Computed values

With HSE12s, we obtain for Sr3CaBr8 (I4/mmm) an incompressibility of 31 GPa.
Measurements on SrO (Fm-3m) find a bulk modulus of 88 GPa (ultrasonic pulse-echo). Calculations on SrO (P63/mmc) with DFT-r2SCAN yield an incompressibility of 90 GPa.
With PET-OMAD-S (machine-learned potential), we obtain for CaMg2WO6 (R3) an incompressibility of 128 GPa.
Calculations on CdHg4Zn3Te8 (P3m1) with PET-OMat-S (machine-learned potential) yield an incompressibility of 36 GPa.